{"formula": "stumpflite (PtSb)", "xc": "r2SCAN+rVV10", "total magnetic moment per atom [Bohr magnetons per atom]": 0.00}
{"formula": "PrBiO3", "sg": "Pnma", "xc": "r2SCAN", "mass per unit volume [g cm⁻³]": 8.10, "E_hull (compound itself excluded from the hull) [meV/atom]": 158}
{"formula": "tetragonal Sr4Ti5P2O9", "sg": "P4/mbm, tetragonal", "xc": "r2SCAN", "remark": "the magnetic order is undecided", "highest magnetic moment on any atom [μB]": 0.22, "magnetic polarization J [T]": 0.03, "Fermi-level spin polarization magnitude [%]": 5, "min(E_non-FM) − E_FM [meV per magnetic atom]": 0.0}
{"formula": "tetragonal ZnBe3Se4", "sg": "I-42m, tetragonal", "xc": "r2SCAN", "E_form [eV/atom]": -0.90}
{"formula": "hexagonal WSeS", "sg": "P-6m2, hexagonal", "xc": "HSE06", "calculated VBM–CBM gap [eV]": 1.24, "experiment": "WSeS (P3m1): optical gap = 1.84 eV (film, 1 layer, photoluminescence band centre)"}
{"formula": "rhombohedral PdAlO2", "sg": "R-3m, rhombohedral", "xc": "PBEsol", "phonon-limited resistivity along the most conductive direction at 300 K [μΩ cm]": 2.52, "ρ_max/ρ_min over crystal directions": 21.02, "phonon contribution to the electrical resistivity at 77 K (Ziman formula) [μΩ cm]": 0.49, "relative temperature coefficient of the electron-phonon resistivity, d(ln ρ)/dT, at 300 K [% per K]": 0.41, "electron mean free time in the Drude model at 300 K [fs]": 83.5, "Drude plasma frequency ω_p from PBEsol [eV]": 3.99}
{"formula": "orthorhombic NdTiO2N", "sg": "Pnma, orthorhombic", "xc": "r2SCAN, of the electrons alone, at long wavelengths", "refractive index n": 2.918, "birefringence magnitude": 0.607}
{"formula": "orthorhombic PbSnI4", "sg": "Pmm2, orthorhombic", "xc": "r2SCAN with spin-orbit coupling", "valley splitting at the valence band maximum (r2SCAN) [meV]": 0.000}